First-principles data

Calculations on Nb4CoP in P4/mcc with r2SCAN yield a net magnetic moment of 0.0 μB/atom.
With r2SCAN+U, we obtain for I6 Mn1 Th1 in R3, no. 146 a formation energy of -1.2 eV/atom.
Calculations on As1 Au3 Cs3 Sb1 in R3m, no. 160 with r2SCAN+rVV10 yield a bulk modulus of 22 GPa, a shear modulus of 8 GPa and a Young's modulus of 21 GPa.
Calculations on Bi2 Ni1 Ti5 in I4/mcm, no. 140 with LDA yield a net magnetic moment of 0.0 μB/atom.
Calculations on Cr1 Ni1 P2 in P6_3/mmc, no. 194 with r2SCAN yield a net magnetic moment of 0.0 μB/atom.
Calculations on Cu3PS4 in P-43m with HSEsol yield a calculated band gap of 0.9 eV.
Calculations on Ca2 F1 Fe1 Ga1 O5 in Cc, no. 9 with r2SCAN+U yield a volume of 11 Å³/atom.
Calculations on Be1 C1 O3 in Ama2, no. 40 (gap: HSE06, wavelength: 589, thickness: 500) with r2SCAN with independent particles and HSE06's gap, at 589 nm yield a refractive index at 589 nm, if that lies below the direct gap of 1.56 and a birefringence at 589 nm, if that lies below the direct gap of 0.144.
Calculations on C2 O4 Rb2 in Cmmm, no. 65 (start: r²SCAN) with GW (G₀W₀@r2SCAN) yield a calculated band gap of 6.8 eV.
With a Pourbaix diagram (r2SCAN+U, with tabulated energies of ions and oxides), we obtain for H1 Mn2 O4 in P2_1/m, no. 11 (pH: 13) a driving force to decompose in water at pH 13 and 1.23 V of 0.03 eV per atom, a share of its atoms other than O and H that dissolve or leave as gas at pH 13 and 1.23 V of 0.0 % and a volume of the solids with oxygen that it turns into at pH 13 and 1.23 V, over its own of 0.9.
Calculations on Rb2PdH4 in P42/mnm with HSE06 yield a calculated band gap of 4.3 eV.
Calculations on Ta5 Te2 W1 in P4mm, no. 99 (compare: mixture) with LDA against the same mixture yield an energy in LDA above the mixture of its competing phases of 40 meV per atom.
Calculations on K2V2As2O in I4/mmm with r2SCAN (remark: the magnetic order is undecided) yield a largest atomic moment of 1.51 μB, a magnetisation of 0.32 T, a size of the spin polarisation at Fermi level of 80 % and a lead of parallel spins over the best other order of 0.6 meV per magnetic atom.
With HSE06, we obtain for Al1 Ho1 O3 in Pnma, no. 62 a formation energy of -3.5 eV/atom.
Calculations on Cu1 Fe1 in P4/mmm, no. 123 with r2SCAN yield a net magnetic moment of 1.4 μB/atom. As measured, Cu1 Fe1 (alloy, Fm-3m) has a saturation moment per atom of 1.162 μB (0 K, saturation magnetization).
Calculations on I1 N1 Ti1 in P3m1, no. 156 with r2SCAN+rVV10 yield a formation energy of -0.9 eV/atom.